DFT results

Ag2TiO3 (space group C2/c, no. 15)
functional: r²SCAN
volume: 13.3 Å³/atom
experiment: volume 13.18 Å³/atom (diffraction)

BaCu2SnSe4 (space group Ama2), holes
functional: r2SCAN + SOC
remark: The undoped crystal's own electrons and holes change the coefficient by 10 μV/K or more up to 10¹⁹ per cm³ at 900 K, and the second set's often at heavier doping and lower temperature too. Those values, of which some even have their sign reversed, hang on the gap, and on giving electrons and holes the same relaxation time. r2SCAN usually makes a gap too narrow. HSE06 gives these bands a gap of 1.50 eV
Seebeck coefficient at 600 K (doping 1e+18 per cm³): 714 μV/K
Seebeck coefficient at 600 K (doping 1e+19 per cm³): 525 μV/K
Seebeck coefficient at 600 K (doping 1e+20 per cm³): 329 μV/K
Seebeck coefficient at 600 K (doping 1e+21 per cm³): 146 μV/K

Er(SeO3)F (space group P21/c, no. 14), calculated at 300 K
functional: r²SCAN
lattice thermal conductivity (a): 3.4 W/(m K)
lattice thermal conductivity (b): 2.6 W/(m K)
lattice thermal conductivity (c): 2.6 W/(m K)

ε-NiIn (space group P6/mmm, no. 191)
functional: r²SCAN
phonon energy below which half of the resistivity at 77 K lies: 14 meV

Tl3AsSe3 (space group R3m, no. 160)
functional: r²SCAN
refractive indices for light polarised (across c): 3.322
refractive indices for light polarised (along c): 3.103
experiment: refractive index 3.35 (in the basal plane), refractive index 3.152 (at 11000 nm, along c)

NiSi2P3 (space group Imm2, no. 44)
functional: r²SCAN
volume: 17.1 Å³/atom

Ag2InGaTe2Se2 (space group C2, no. 5), calculated at 300 K
functional: r2SCAN+rVV10
lattice thermal conductivity: 0.58 W/(m K)
isotopically pure lattice thermal conductivity: 0.58 W/(m K)
lattice thermal conductivity in 100 nm grains: 0.51 W/(m K)
lattice thermal diffusivity: 0.42 mm²/s
isochoric heat capacity: 1.39 MJ/(m³ K)
heat capacity weighted anharmonic linewidth percent of frequency: 6.5

Cs2HAsO4·2H2O (space group P21/c)
functional: r²SCAN
rms displacement at 298 K (As, a): 0.133 Å
rms displacement at 298 K (As, b): 0.132 Å
rms displacement at 298 K (As, c): 0.141 Å
rms displacement at 298 K (O, a): 0.172 Å
rms displacement at 298 K (O, b): 0.180 Å
rms displacement at 298 K (O, c): 0.198 Å